Computed values

rigid-ion Morse (force field) gives SnGeSi₂O₈ (Cmmm) (biaxially strained by +1.6% in the (001) plane) a V/N of 9.7 Å3/atom. SevenNet-0 (machine-learned potential) predicts that Hf₂CN (P4/mmm) has a V/N of 12.1 Å3/atom. DFT-PBEsol predicts that Ca₃CTe (Pm3̄m) (-0.75% uniaxial deformation along [001]) has a V/N of 24.3 Å3/atom. DFT-PBE predicts that GaAl₄N₅ (R3m) has a V/N of 10.9 Å3/atom. DFT-PBEsol gives InB₃P₄ (P4̄3m) a V/N of 14.6 Å3/atom. r2SCAN+D3(BJ)-ATM gives 1T-HfS2 (P-3m1) (-2% uniaxial strain along [1-100]) a V/N of 22.3 Å3/atom. WC predicts that Hg₅SSe₄ (I4̄m2) has a V/N of 29.0 Å3/atom. DFT-r2SCAN predicts that HfSiO₄ (Cmmm) has a V/N of 10.1 Å3/atom. As measured, HfSiO4 (I41/amd) has a volume of 10.73 Å³/atom (diffraction). DFT-PBEsol gives YSc₂N₃ (P2₁/m) a V/N of 12.2 Å3/atom. DFT (LDA) predicts that PbSnCS (R3m) has a V/N of 23.4 Å3/atom. PET-OMat-S (machine-learned potential) predicts that CoPd (C2/m) (biaxially strained by -1% in the (100) plane) has a V/N of 13.2 Å3/atom. DFT-PBEsol gives PtSi₅C₅Sn (P3m1) a V/N of 12.3 Å3/atom.